First-principles data

HSE06 gives CuNbO3 in C2/m (+1.5% biaxial strain in the (100) plane) an average volume per atom of 14.3 Å³ per atom. When unstrained CuNbO3 (C2/m) is measured, the volume is 13.54 Å³/atom (diffraction).

PBEsol predicts that MgBi<sub>2</sub>O<sub>6</sub> in C2/m, No. 12 has a D<sub>calc</sub> of 7.006 g/cm3, an average nearest-neighbour interatomic distance of 2.011 Å, a unit-cell edge length a of 10.77 Å, a b lattice parameter of 3.594 Å, a c lattice constant of 6.631 Å and a lattice angle β of the conventional cell of 96.37 degrees.

HSEsol gives ScZrN in P-6m2 (+0.75% biaxial strain in the (11-20) plane) a calculated E<sub>gap</sub> of 0.00 eV.

mBEEF predicts that Mg<sub>3</sub>ZnN in Pm-3m, No. 221 has an E<sub>form</sub> of -0.39 eV atom⁻¹.

HSEsol+SOC predicts that Hf<sub>2</sub>Mo in Cmcm, No. 63 has a calculated E<sub>gap</sub> of 0.00 eV.

r2SCAN predicts that In<sub>4</sub>NP<sub>2</sub>As in Pmm2, No. 25 has an average volume per atom of 23.4 Å³ per atom.

MACE-MPA-0 (machine-learned potential) predicts that Ga4BAs5 in R3m (-1% uniaxial strain along [11-20]) has a strain energy per atom of 0.651 meV/atom and a σ<sub>uniaxial</sub> (tensile > 0) of -0.956 GPa.

HISS+SOC gives La<sub>2</sub>GaAl<sub>2</sub>Ge in P-6m2, No. 187 (remark: without LO-TO splitting) a top zone-centre optical mode of 360 1/cm.

LDA predicts that ordered In<sub>0.75</sub>Ga<sub>0.25</sub>P<sub>0.5</sub>Sb<sub>0.5</sub> in C2, No. 5 has an E<sub>mix</sub> (ref. In<sub>2</sub>PSb and Ga<sub>2</sub>PSb, both I-42d) of 7.164 meV/atom.

r2SCAN gives Zr6GaZn in P-6m2 an average volume per atom of 20.6 Å³ per atom.

PBEsol+D3 gives In2Ga3N5 in I-4m2 a calculated minimum direct band gap of 0.588 eV. As measured, In2Ga3N5 (alloy, P63mc) has a band gap of 2.05 eV (film, optical transmission).

PET-OMAD-S (machine-learned potential) predicts that TiNbVBi in I4/mmm, No. 139 (ε<sub>biax</sub> = -1% in the (100) plane) has an average volume per atom of 17.7 Å³ per atom.

r2SCAN gives Ge<sub>2</sub>Si<sub>5</sub>C in Pmm2, No. 25 an E<sub>form</sub> of 0.18 eV atom⁻¹.

PBEsol predicts that ZnInGa in P4/nmm has an E<sub>form</sub> of 0.04 eV atom⁻¹.

HSE06 predicts that Zr<sub>2</sub>Pt<sub>2</sub>GaAs in I-42d, No. 122 (at the lattice parameters of Zr<sub>2</sub>Pt<sub>2</sub>GaSb) has a calculated minimum direct band gap of 1.394 eV.

rev-vdW-DF2 predicts that CeMg2Si2-type BaPd<sub>2</sub>As<sub>2</sub> has an average volume per atom of 22.4 Å³ per atom.